Crystal; Symmetry; Case; Method; Remark; Ionization energy [eV]; measured
gallium(II) sulfide (GaS); P6̄m2; sheet, 1-layer slab; PBE+D3(BJ); -; 6.31; GaS (P63/mmc): ionisation energy 6.5 eV (ultraviolet photoemission in ultrahigh vacuum)
chalcopyrite CuGaS2; I-42d; (110) surface, 5.7 Å film; PBE; -; 5.51; -
MgCdS₂; -; (11-20) film, t_film ≈ 8 Å, surface ∥ parent {110}_cubic, outermost S → Se; r²SCAN; -; 6.26; -
boron nitride (BN); -; silicon-on-nitrogen substitution (Si_N) in a sheet, substituted fraction x = 1/16; PBEsol; doubtful; 5.33; -
(010) Al₃P₂As surface; Imm2; 17.6 Å thick film; PBE0@PBE; -; 6.30; -
(010) Sb₄Se₃Te₃ surface; C2/m; 4.2 Å thick film; revPBE; -; 5.05; -
(010) InAl₃As₄ surface; Cm; 4.1 Å thick film; PBEsol; -; 5.53; -
BiSbSeTe₂; R3m; sheet, 2-layer slab; optB88-vdW; doubtful; 3.93; -